{"formula": "Ga2Nb2GeSi", "sg": "Cmcm", "xc": "r²SCAN", "average volume per atom [Å3/atom]": 16.3}
{"formula": "HfGeSe", "sg": "P4/nmm", "expt.": "volume 18.61 Å³/atom (diffraction)", "xc": "r2SCAN+rVV10", "average volume per atom [Å3/atom]": 18.6}
{"formula": "VCuTl2Te4", "sg": "Fddd", "xc": "r2SCAN+rVV10", "average volume per atom [Å3/atom]": 31.6}
{"formula": "HfSc22EuTe12S24", "sg": "Pmm2", "xc": "r2SCAN+rVV10", "average volume per atom [Å3/atom]": 25.1}
{"formula": "ZnPd3NiBa5", "sg": "Cmc21", "xc": "r²SCAN", "average volume per atom [Å3/atom]": 31.6}
{"formula": "Nd2RbPTe2", "sg": "P-3m1", "xc": "r2SCAN+rVV10", "average volume per atom [Å3/atom]": 33.5}
{"formula": "Be2TeSe", "sg": "Pna21", "xc": "r²SCAN", "average volume per atom [Å3/atom]": 19.8}
{"formula": "GeSi2", "sg": "Pbam", "xc": "r2SCAN+rVV10", "average volume per atom [Å3/atom]": 21.4}
{"formula": "Mg4Se3S", "sg": "Pm-3m", "xc": "r²SCAN", "average volume per atom [Å3/atom]": 19.7}
{"formula": "Al3Zr12Mg", "sg": "P4/mmm", "xc": "r²SCAN", "average volume per atom [Å3/atom]": 21.3}
{"formula": "Co3MnSc2", "sg": "R-3m", "xc": "r²SCAN", "average volume per atom [Å3/atom]": 14.4}
{"formula": "Tl3Hg2Nb3O14", "sg": "R-3m", "xc": "r²SCAN", "average volume per atom [Å3/atom]": 13.3}
{"formula": "Be17Ca12O29", "sg": "F-43m", "expt.": "volume 11.89 Å³/atom (diffraction)", "xc": "r²SCAN", "average volume per atom [Å3/atom]": 12.2}
{"formula": "BaSrZrNbO6", "sg": "P3", "xc": "r²SCAN", "average volume per atom [Å3/atom]": 13.9}
{"formula": "NbSnBaKO6", "sg": "F-43m", "xc": "r²SCAN", "average volume per atom [Å3/atom]": 13.4}
{"formula": "Co3LaKGe3", "sg": "P4/nmm", "xc": "r2SCAN+rVV10", "average volume per atom [Å3/atom]": 21.3}
{"formula": "ThSi", "sg": "Cmcm", "expt.": "ThSi (Pnma): volume 24.08 Å³/atom (diffraction)", "xc": "r2SCAN+rVV10", "average volume per atom [Å3/atom]": 24.2}
{"formula": "Ga6RbGe", "sg": "R-3m", "xc": "r2SCAN+rVV10", "average volume per atom [Å3/atom]": 22.6}
{"formula": "AlCdBS4", "sg": "I-4", "xc": "r2SCAN+rVV10", "average volume per atom [Å3/atom]": 19.1}
{"formula": "Al2ZnMg6Ag3Te12", "sg": "I-42m", "xc": "r²SCAN", "average volume per atom [Å3/atom]": 32.2}
{"formula": "Th3GeSi4", "sg": "Fdd2", "xc": "HSE06", "average volume per atom [Å3/atom]": 22.2}
{"formula": "GaMg6AgSe8", "sg": "P-42m", "xc": "r²SCAN", "average volume per atom [Å3/atom]": 25.9}
{"formula": "AlCoAc", "sg": "C2/m", "xc": "r²SCAN", "average volume per atom [Å3/atom]": 22.7}
{"formula": "AlMg3CuTe5", "sg": "P3m1", "xc": "r2SCAN+rVV10", "average volume per atom [Å3/atom]": 26.6}